DFT results

r2SCAN+rVV10 run on RaCrF6 in R-3m, rhombohedral finished: volume = 14.4 Å³ per atom
DFT (r2SCAN) run on magnesium indium selenide (MgIn2Se4) in C2/m, monoclinic finished: volume = 28.1 Å³ per atom
r2SCAN+U run on BiMnTeO6 in C2, monoclinic finished: volume = 13.1 Å³ per atom
hybrid DFT (HSE06) run on K2PdP2 in Cmcm, orthorhombic finished: volume = 26.8 Å³ per atom; vs measured: volume = 26.05 Å³/atom (diffraction)